First-principles data

According to DFT-PBEsol, SnRaLiNaSe4 (I-4, tetragonal) has a volume per atom of 28.5 Å³/atom.

According to PET-MAD-S 1.6 (machine-learned potential), Rh3Zn2Sb (P-3m1) has a volume per atom of 14.4 Å³/atom.

According to PET-OMAD-S (machine-learned potential), AgIr3V2 (P4/mmm, tetragonal) has a volume per atom of 14.0 Å³/atom.

At the DFT-r2SCAN level, ScCa2O3F (P4/nmm, tetragonal) shows a volume per atom of 13.9 Å³/atom.

According to r2SCAN+D3(BJ), Se2S (P1, triclinic) (-1.2% biaxial strain in the (001) plane) has a volume per atom of 29.0 Å³/atom.

At the MACE-MPA-0 (machine-learned potential) level, VWAs2 (Pmc21) shows a volume per atom of 15.8 Å³/atom.

According to DFT-r2SCAN, Al2W3Mo2Ta (C2, monoclinic) (-1.5% biaxial strain in the (001) plane) has a volume per atom of 15.3 Å³/atom.

According to DFT-r2SCAN, Ca2In (Cmcm) (at 1.5 GPa) has a volume per atom of 30.6 Å³/atom. Experimentally, Ca2In (Pnma) at ambient pressure has a volume of 32.53 Å³/atom (diffraction).

According to DFT-PBEsol, Ti2ZrBa3O9 (Pmm2, orthorhombic) (+1% biaxial strain in the (010) plane) has a volume per atom of 13.6 Å³/atom.

At the DFT-PBEsol level, HgPbS2 (P3m1, trigonal) shows a volume per atom of 29.6 Å³/atom.

According to LAK, Al4As3Sb (R3m, rhombohedral) has a volume per atom of 25.3 Å³/atom.

At the DFT-PBEsol level, GaInCu2Se2Te2 (C2, monoclinic) shows a volume per atom of 25.5 Å³/atom.